| compound | space group | system | theory | remark | result | experiment |
|---|---|---|---|---|---|---|
| MgCd2ZnSe4 | R3m | - | DFT (PBEsol) | doubtful | static k value 10 | - |
| Si5Ge | P3m1 | - | r2SCAN meta-GGA | - | calculated minimum direct band gap 1.756 eV | - |
| Zr2Ti4CuAgN2 | I4/mmm | - | HSE06 hybrid DFT | - | ΔH_f -0.8 eV/atom | - |
| RbAu3S2 | P-3m1 | - | WC | - | harmonic average of the effective mass of holes over crystal directions 0.540 mₑ | - |
| MgY2ScP | P4/mmm | - | r2SCAN meta-GGA | without LO-TO splitting | highest phonon wavenumber at q = 0 (without LO–TO splitting) 454 cm-1 | - |
| hafnium(IV) oxide | Pmn21 | - | LDA (VWN) | - | calculated minimum direct band gap 3.981 eV | HfO2 (monoclinic, P21/c): smallest direct gap 5.61 eV (powder, 300 K, diffuse reflectance) |
| TiPt6Pd | P4/mmm | - | DFT (PBEsol) | - | elastic stiffness c33 367.6 GPa; elastic stiffness c44 125.3 GPa; ν_VRH 0.330; longitudinal sound velocity v_l (polycrystalline) 4.666 km/s; v_t (polycrystal) 2.352 km/s; elastic Debye temperature θ_D 319.6 K | - |
| BaSr2Mg | Fm-3m | - | PET-OMat-S (machine-learned potential) | - | longitudinal sound velocity v_l (polycrystalline) 3.080 km/s; v_t (polycrystal) 1.948 km/s; elastic Debye temperature θ_D 180.8 K | - |
| InGa6P7 | Imm2 | - | MACE-MPA-0 (machine-learned potential) | - | cell volume per atom 22 Å³/atom | - |
| ZnMoN2 | P63mc | - | optB86b-vdW | - | density of states within about 0.2 eV of the Fermi energy 0.032 states/eV per atom | - |
| Cu6SiO8 | F-43m | - | r2SCAN meta-GGA | without LO-TO splitting | highest phonon wavenumber at q = 0 (without LO–TO splitting) 870 cm-1 | - |
| Sn2CdS2Se | P3m1 | - | rev-vdW-DF2 | - | calculated bandgap 0.2 eV | - |
| Hg4CdS3Se2 | I4mm | - | MS0 | - | calculated bandgap 0.0 eV | - |
| NbSi3C3Sn | Pm | - | r2SCAN meta-GGA | - | cell volume per atom 14 Å³/atom | - |
| Nb5Ir | P2/m | - | HSE12s | - | density of states within about 0.4 eV of the Fermi energy 0.626 states/eV per atom | - |
| Hf2GaC | R3m | - | PET-OMAD-S (machine-learned potential) | - | frequency of the lowest Γ-point optical mode (negative values denote imaginary frequencies) 94.00 cm-1 | - |
| MgAl2B2O7 | R32 | - | r2SCAN meta-GGA | doubtful | harmonic average of the effective mass of holes over crystal directions 3.689 mₑ | - |
| HgIn4Sb4S | R3m | - | SevenNet-0+D3(BJ) (machine-learned potential) | - | frequency of the lowest Γ-point optical mode (negative values denote imaginary frequencies) 12.48 cm-1 | - |
| La2Ru2Zn | Immm | - | r²SCAN+rVV10 | - | ΔH_f -0.3 eV/atom | - |
| GdRhH6 | R-3m | - | PBEsol+U+SOC | - | harmonic average of the effective mass of holes over crystal directions 0.205 mₑ; max. atomic spin moment m_s 6.824 μB; maximum absolute site-resolved orbital moment m_orb 0.006 μB | - |
| fluorite-type nickel disilicide | - | (111) plane strained biaxially by +2.4% | HSE06 hybrid DFT | - | density of states within about 0.2 eV of the Fermi energy 0.252 states/eV per atom; mean carrier speed at the Fermi energy 7.566 10⁵ m/s; E_strain 13.50 meV atom⁻¹; half-trace of the in-plane stress tensor (compression negative) 7.112 GPa | - |
| Pb4SeTe3 | P4/mmm | - | PET-OMAD-S (machine-learned potential) | - | cell volume per atom 32 Å³/atom | - |
| Ta10VCr | C2/m | - | HSE06 hybrid DFT | - | calculated bandgap 0.0 eV | - |
| In5Sn | Cmmm | - | SOGGA | doubtful | density of states within about 0.2 eV of the Fermi energy 0.420 states/eV per atom | - |